DFT results

PW91 run on 4H-Ge (P63/mmc), +1% biaxial strain in the (0001) plane finished: lowest optical-branch frequency at the BZ center (negative for an imaginary mode) = 46.37 1/cm
PET-OMat-S (machine-learned potential) run on InAg2Au (P3m1, no. 156) finished: volume per atom = 20 A^3/atom
r2SCAN run on ZrHfAl4C5 (R3m, no. 160), ε_biax = -2% in the (11-20) plane finished: mean density of states in a window of roughly ±0.4 eV centred on EF = 0.137 states/eV per atom
PBEsol run on Cu2FeSSe2 (P3m1), +1% uniaxial strain along [11-20] finished: mean density of states in a window of roughly ±0.4 eV centred on EF = 0.505 states/eV per atom, electron spin polarization in an energy window around EF = -12.90 %, maximum atom-resolved spin moment = 2.576 Bohr magnetons, elastic strain energy = 0.384 meV/atom, uniaxial stress σ (positive in tension) = 0.706 GPa
RPBE run on 2H-silicon carbide (P63mc, no. 186), starting from the wurtzite structure finished: calculated Eg^dir = 3.963 eV; vs experiment: SiC (3C, F-43m): smallest direct gap 6.0 eV (298 K)
PBE0 run on Ga2CuLiS4 (Aem2, no. 39) finished: calculated VBM–CBM gap = 3.1 eV
HSE06 run on AcBr3 (P63/m) finished: calculated VBM–CBM gap = 5.2 eV
LDA run on ordered PtSe1.5Te0.5, ultrathin sheet (remark: doubtful) finished: workfunction = 5.2 eV
PBE run on GaAg2LuO4 (C2/m, no. 12) finished: calculated Eg^dir = 1.142 eV
LDA run on 10H-ZnS (P63mc) finished: calculated VBM–CBM gap = 1.7 eV; vs experiment: ZnS (phase not stated): band gap 3.54 eV (bulk)
PBE run on Sc4InN5 (R-3m) (remark: doubtful: it includes the strain energy of another functional's geometry) finished: ΔEf = -1.5 eV atom⁻¹
PBEsol run on Al5P4Bi (I-4) finished: hole conductivity effective mass (directional harmonic mean) = 0.316 m0, isotropic shear modulus μ (Hill approximation) = 40.15 GPa, VRH Young's modulus = 102.3 GPa, elastic stiffness constant C11 = 120.6 GPa, elastic stiffness constant C12 = 48.63 GPa
LDA run on ordered MoSe0.75Te1.25 (Pm, no. 6), ε_biax = -3% in the (001) plane (remark: doubtful) finished: electron effective mass m* = 0.44 m0
r2SCAN run on ordered Sn0.125Si0.875 (Cm, no. 8), uniaxial [100] strain of +4.5%, laterally clamped finished: mean nearest-neighbor separation = 2.411 Å, minimum first-shell coordination distance d_min of Sn = 2.532 Å, longest Sn–neighbour distance in the first coordination sphere = 2.615 Å
PBE run on MnIrPt4Al2 (R-3m) (remark: doubtful: it includes the strain energy of another functional's geometry) finished: ΔEf = -0.5 eV atom⁻¹
r2SCAN run on Au2Ti (I4/mmm, no. 139) finished: volume per atom = 17 A^3/atom; vs experiment: volume 16.74 Å³/atom (diffraction)